We ran PET-MAD-S 1.6+D3(BJ) (machine-learned potential) on KGaGe (space group P63/mmc) and found that its lowest zone-center optical phonon frequency (negative if imaginary) is 45.23 cm⁻¹.

When SnCaSr$_{2}$Te$_{4}$ (space group No. 10) is calculated with AM05, the theoretical direct band gap is 1.778 eV.

We ran rev-vdW-DF2 on Sn$_{3}$CuSr$_{2}$ (space group No. 8) and found that its enthalpy of formation is -0.42 eV/atom.

We ran SOGGA on CdHg$_{3}$SeTe$_{3}$ (space group No. 25) (remark: without LO-TO splitting) and found that its ω$_{max}$(Γ) is 163 cm⁻¹.

We ran rVV10 on ZrVCN (space group No. 160) and found that its cell volume per atom is 10.9 Å3/atom.

We ran PBEsol on Y$_{2}$GeSi$_{2}$ (space group No. 71) (remark: without LO-TO splitting) and found that its ω$_{max}$(Γ) is 399 cm⁻¹.

We ran SevenNet-l3i5 (machine-learned potential) on Ca2ZnNi2 (space group Immm) and found that its lowest zone-center optical phonon frequency (negative if imaginary) is 98.24 cm⁻¹.

We ran HSE06 on RuIrCaGe$_{2}$ (space group No. 119) (remark: without LO-TO splitting) and found that its ω$_{max}$(Γ) is 280 cm⁻¹.

Experimentally, unstrained Ir (Fm-3m) has a volume of 14.15 Å³/atom (diffraction). When fcc Ir (space group Fm-3m) (+1.6% uniaxial strain along [110]) is calculated with PBEsol, the cell volume per atom is 14.2 Å3/atom.

When Sn$_{4}$CuNi (space group No. 123) (+3.6% shear strain between [110] and [001]) is calculated with HSE06 (remark: doubtful), the strain energy is 1.950 meV/atom.

When BaTiN2 (space group P4/nmm) is calculated with GLLB-SC, the theoretical direct band gap is 1.945 eV.

When LaC$_{8}$ (space group No. 191) is calculated with HSE06 (remark: doubtful: it includes the strain energy of another functional's geometry), the enthalpy of formation is -0.10 eV/atom.